First-principles data

monoclinic O5TaV (space group Pm) (pressurized to 9 GPa) was studied in PBE, where its harmonic mean of the directional hole effective masses equals 1.752 m_e.

Within PBE+D3(BJ), trigonal HfSSe (space group P3m1) is found to have a formation energy of -1.52 eV per atom.

Within PBEsol, cubic MnO4Rh2 (space group Fd-3m) is found to have a volume of 11.2 Å³ per atom.

Within PBEsol+D3(BJ), BeMg3Hg3Se7 (space group R3m) (on the lattice of BeMg3Hg3S7) is found to have a CBM effective mass of 0.09 m_e.

Within GLLB-SC, trigonal AlGa2N3 (space group P3m1) (pressurized to 9 GPa) is found to have a computed E_g^dir of 4.242 eV. When AlGa2N3 (alloy, P63mc) is measured, the band gap is 4.09 eV (film, photoluminescence peak).

Within r2SCAN, TiV4Si3 (space group I4/mcm) (+3% biaxial strain in the (001) plane, other dimensions held) (remark: doubtful: the average over energy may be far from the value at the Fermi level itself, and can even change the other way) is found to have a density of states within about 0.4 eV of the Fermi energy of 0.772 states/eV per atom.

Within PBEsol, rhombohedral C5MoTa4 (space group R-3m) (under biaxial strain of +0.75% in the (10-10) plane) is found to have a density of states within about 0.2 eV of the Fermi energy of 0.361 states/eV per atom, a strain energy E_s of 2.390 meV atom⁻¹ and a ⟨σ_∥⟩ (tension positive) of 4.931 GPa.

trigonal ordered W0.5Mo0.5N (space group P3m1) (under biaxial strain of +3% in the (10-10) plane) was studied in PET-OMAD-S (machine-learned potential), where its volume equals 11.8 Å³ per atom.